Computed values

[WC] HfZrS4 (P-4m2): calculated smallest direct gap = 0.759 eV
[DFT-LDA] Pt2Cu3Al5 (P4/mmm), +0.75% biaxial strain in the (001) plane (remark: doubtful): density of states within about 0.2 eV of the Fermi level = 0.319 states/eV per atom
[DFT-LDA] ZrVF6 (Fm-3m): calculated band gap = 0.72 eV
[PET-OMat-S (machine-learned potential)] AgCrSSe (R3m): elastic constant C11 = 109.4 GPa, elastic constant C12 = 48.08 GPa, elastic constant C13 = 49.64 GPa, elastic constant C33 = 89.94 GPa, elastic constant C44 = -12.71 GPa
[PET-OMat-S+D3(BJ) (machine-learned potential)] BiSb3Te6 (R3m), -2.4% uniaxial strain along [1-100]: energy relative to the unstrained cell = 2.070 meV/atom, uniaxial stress, positive in tension = -0.821 GPa
[DFT (PBEsol)] SnGeSb4Te8, sheet, +2% uniaxial strain along a shortest lattice vector: electron affinity = 4.38 eV
[HSE06 hybrid DFT] GeTi3O8 (C2): calculated band gap = 5.19 eV
[HSE06@PBE] pyrite-type SnO2: calculated smallest direct gap = 2.010 eV [measured: SnO2 (P42/mnm): optical gap = 3.63 eV (powder, diffuse reflectance)]
[PET-OMat-S (machine-learned potential)] LiCrTe2 (P-3m1): volume = 23.3 Å³ per atom
[LAK] MoVS4 (P-3m1), +0.5% uniaxial strain along [1-100]: density of states within about 0.4 eV of the Fermi level = 0.129 states/eV per atom, spin polarisation near the Fermi level = -35.85 %, largest spin moment on one atom = 0.982 μB
[DFT (PBE)] NiZnSn2 (P-3m1), -1% biaxial strain in the (0001) plane: lowest optical phonon at the zone centre (negative if imaginary) = 115.6 cm⁻¹
[WC] TiVO4 (P-42_1m): net moment = 0.17 μB per atom